Computed values

CaCo2Si2 (calcium cobalt silicide) in I4/mmm by r²SCAN, at 300 K with vibrations → volume at 300 K with vibrations by r2SCAN 14.94 Å³ per atom
Bi2Ge3Se6 in R3m by vdW-DF-cx → magnetic moment 0.0 μB/atom
LiCuIn2Se4 (lithium copper indium selenide) in I-4 by hybrid DFT (HSE06) → calculated least direct gap 1.53 eV [experiment: LiCuIn2Se4 (alloy, I-42d): band gap = 1.5 eV]
Fe2NiB in Pnma, (121) surface by DFT (r2SCAN) → work function 4.5 eV